Fe(N2H4)(PO4) (Pccn): theory against experiment

### Volume
| source | value | notes |
|---|---|---|
| DFT-r2SCAN | 8.81 Å³/atom | calculated |
| measured | 8.72 Å³/atom | 293 K, diffraction |